compound & space group & experiment & theory & result \\
\hline
orthorhombic samarium monoaluminate & - & - & B3LYP & elastic constant C33 383 GPa; elastic constant C44 144 GPa; elastic constant C66 154 GPa \\
bixbyite lanthanum sesquioxide & - & a = 11.286 Å (cubic, powder, 298 K, minority phase in V-Fe-Ti-Cr-La alloy, 2 at% La, XRD Rietveld refinement) & AM05 & lattice constant a 11.295 Å \\
InVO4 & Cmcm & a = 5.758, b = 8.53, c = 6.587 Å (powder X-ray diffraction, on the paper's own axes) & HSEsol & lattice constant a 5.681 Å; lattice constant b 8.475 Å; lattice constant c 6.597 Å \\
B2 cobalt monoaluminide & - & - & HSE06+D3 & elastic constant C33 302 GPa; elastic constant C44 170 GPa; elastic constant C66 170 GPa \\